| Compound | Symmetry | System | Theory | Remark | Result | experiment |
|---|---|---|---|---|---|---|
| WMoS4 | R3m, rhombohedral | - | PBE+D3(BJ) | - | lattice constant a 3.155 Å; lattice constant c 36.09 Å; density 6.535 g/cm³; mean distance to the nearest neighbour 2.403 Å | - |
| Cu2CdSnO4 | C2/m, monoclinic | -1.5% (001) biaxial strain | DFT-PBEsol | - | calculated smallest direct gap 0.508 eV | - |
| L12 Pt3Fe | Pm-3m | - | DFT (LDA) | not the ground state | volume 14.1 Å³ per atom | volume = 14.42 Å³/atom (diffraction) |
| orthorhombic ZnSiN2 | Pna2_1, orthorhombic | uniaxial strain ∥ [010]: +3% | DFT-PBE | - | volume 10.7 Å³ per atom | - |
| TaNb2N3 | R32, rhombohedral | -3% (0001) biaxial strain | PET-MAD-S 1.6 (machine-learned potential) | - | lowest optical phonon at the zone centre (negative if imaginary) 232.0 cm⁻¹ | - |
| t-HfO2 | - | uniaxial strain ∥ [001]: +2% | PET-OMat-S (machine-learned potential) | without LO-TO splitting | highest zone-center phonon frequency 660 cm⁻¹ | unstrained HfO2 (P21/c): highest zone-centre phonon = 773 cm⁻¹ (Raman scattering) |
| In2GaAs3 | I-4m2, tetragonal | lattice fixed to that of In2GaP3 | DFT-PBEsol | - | calculated band gap 0.15 eV | - |
| HfTiNb2N4 | P2/m, monoclinic | uniaxial strain ∥ [001]: +1% | LAK | - | density of states within about 0.2 eV of the Fermi level 0.394 states/eV per atom; energy relative to the unstrained cell 1.122 meV/atom; uniaxial stress, positive in tension 3.460 GPa | - |
| In2ClI | Amm2, orthorhombic | - | rev-vdW-DF2 | - | mean electron effective mass 0.26 electron masses | - |
| Ga3AlN2P2 | P3m1, trigonal | +1% (11-20) biaxial strain | DFT-PBEsol | - | density of states within about 0.2 eV of the Fermi level 0.092 states/eV per atom; energy relative to the unstrained cell 1.860 meV/atom; mean in-plane stress, positive in tension 2.034 GPa | - |
| VGeSi | F222, orthorhombic | +1.6% (010) biaxial strain | DFT-PBE | - | density of states within about 0.2 eV of the Fermi level 0.685 states/eV per atom; energy relative to the unstrained cell 8.136 meV/atom; mean in-plane stress, positive in tension 5.595 GPa | - |
| FePtNi | P3m1, trigonal | - | DFT-PBE | - | formation energy -0.07 eV per atom | - |
| Ga5AlN4P2 | Cm, monoclinic | -2% (001) biaxial strain | DFT-PBE | - | lattice constant a 12.48 Å; lattice constant b 3.354 Å; lattice constant c 8.283 Å; density 4.916 g/cm³; mean distance to the nearest neighbour 2.018 Å; shortest distance from Ga to its first shell of neighbours 1.944 Å | - |
| GaBNP | P-6m2 | +0.5% biaxial strain in the (0001) plane | HSE06@PBE | - | calculated smallest direct gap 1.358 eV | - |
| PbSi2CGe2 | Cm, monoclinic | lattice fixed to that of SnSi2CGe2 | DFT-r2SCAN | - | mean distance to the nearest neighbour 2.138 Å; mean distance from the Pb site to its first shell of neighbours 2.352 Å | - |
| SnWO5 | Pm, monoclinic | - | DFT-PBE | doubtful | mean electronic relative permittivity 5.804; long-wavelength refractive index (mean over directions) 2.409 | - |
| HfSSe | C2/m, monoclinic | +0.75% [010]/[001] shear strain | PBE+D3(BJ) | - | mean distance to the nearest neighbour 2.577 Å; shortest distance from Hf to its first shell of neighbours 2.537 Å; longest distance from Hf to its first shell of neighbours 2.663 Å | - |
| Ta4ReS10 | - | 2D form | DFT-PBE | - | density of states within about 0.2 eV of the Fermi level 0.485 states/eV per atom | - |
| Zn2MgWO6 | I4/m, tetragonal | - | LDA+U | - | mean electron effective mass 0.31 electron masses | - |
| Pd2Ge | P6_3/mmc, hexagonal | - | DFT-PBE | - | volume 15.3 Å³ per atom | - |
| beta-CuCNS | P6_3mc, hexagonal | - | DFT (LDA) | - | calculated smallest direct gap 2.247 eV | CuCNS (rhombohedral beta-CuCNS, R3m): smallest direct gap = 3.84 eV (film, UV-vis absorption) |
| GeSi2C2Sn | Imm2, orthorhombic | uniaxial strain ∥ [010]: +1% | DFT-PBEsol | - | volume 14.8 Å³ per atom | - |
| C40 TaSi2 | P6_422, hexagonal | - | WC | - | volume 14.5 Å³ per atom | volume = 14.47 Å³/atom (diffraction) |
| GeSi5N8 | Pm, monoclinic | - | revPBE | doubtful: it includes the strain energy of another functional's geometry | formation energy -0.77 eV per atom | - |